When the (001) surface of monoclinic HfO2 (P21/c) (13.2 Å film) is calculated with DFT-PBEsol, the EA is 3.39 eV. As measured, HfO2 (phase not stated) has an electron affinity of 2.7 eV. When a neutral missing sulfur atom (site 1 of 2) in WSeS (#164) (supercell of 36 atoms) is calculated with MS2, the theoretical width of the largest electronic gap close to E_F is 0.344 eV and the theoretical energy gap between occupied and unoccupied states is 0.344 eV. In the lab, WSeS (P3m1) shows an optical gap of 1.89 eV (film, 1 layer, 4 K, reflectance contrast and photoluminescence). When ScVSi2 (Pmn21) is calculated with PET-OMAD-S (machine-learned potential), the G_VRH is 84.43 GPa and the isotropic Young's modulus in the Voigt–Reuss–Hill (VRH) scheme is 209.4 GPa. When Lu2PBi (#166) is calculated with MACE-MPA-0 (machine-learned potential), the formation energy is -1.14 eV atom⁻¹. When In substituting for Au (next to 6 Ga and 3 Mg) in MgAuGa (P-62m) (16.7% In) is calculated with DFT (LDA), the density of states within about 0.4 eV of the Fermi energy is 0.341 states/eV per atom. When a sheet of SiS2 (P42/nmc) (1 layer) is calculated with DFT (LDA), the EA is 4.20 eV. When 3R-MoSSe (R3m) is calculated with WC (remark: doubtful: it includes the strain energy of another functional's geometry), the formation energy is -0.84 eV atom⁻¹. We ran DFT (LDA) on a neutral missing arsenic atom (site 1 of 2) in Al4PAs2Sb (#156) (supercell of 32 atoms) and found that its theoretical energy gap between occupied and unoccupied states is 0.000 eV.